Calculated properties

crystal  space group  method  V/N [Å^3/atom]  lab value
NaLa2PaO6  R3  r2SCAN  16  -
RbKHfO3  C2/c, No. 15  r2SCAN  19  -
Cr2AgAu9  P4/mmm, No. 123  r2SCAN  17  -
HgGa2Se2S2  C2, No. 5  r2SCAN+rVV10  24  -
ScAuIn  P-62m, No. 189  r2SCAN  20  -
Ba3Au2Zn2  Immm, No. 71  r2SCAN  32  -
MnNi2ZnN  P4/mmm, No. 123  r2SCAN  11  -
Sr3Pt4Si2  C2/m, No. 12  r2SCAN  23  -
C3H10Cd2N2Se2  Cmc2_1, No. 36  r2SCAN+rVV10  13  volume = 12.65 Å³/atom (diffraction)
AgCuZrS3  Cmcm, No. 63  r2SCAN  19  -
La3Ag2Au4  C2/m  r2SCAN  24  -
BiMgF5  Immm, No. 71  r2SCAN  15  -
CoAsTe  P213  r2SCAN  18  -
V4Al41  F-43m, No. 216  r2SCAN  16  -
C10H8Cl2O4  P-1, No. 2  r2SCAN+rVV10  11  volume = 11.64 Å³/atom (295 K, diffraction)
RaTcH9  P6_3/mmc, No. 194  r2SCAN  11  -
CrRh4CuAl2  P4/mmm, No. 123  r2SCAN  13  -
KCdNpCl6  P-31c, No. 163  r2SCAN+rVV10  31  -
Zn2Ga2Bi  I4/mmm, No. 139  r2SCAN  20  -
LuFe2Si2  I4/mmm, No. 139  r2SCAN  15  -
Sr3YCr2O8  P1, No. 1  r2SCAN+U  13  -
Bi  Cmmm, No. 65  r2SCAN+rVV10  34  Bi (R-3m): volume = 35.38 Å³/atom (diffraction)
YMn4S8  R-3m, No. 166  r2SCAN  21  -
SmNi2P2  I4/mmm, No. 139  r2SCAN  14  -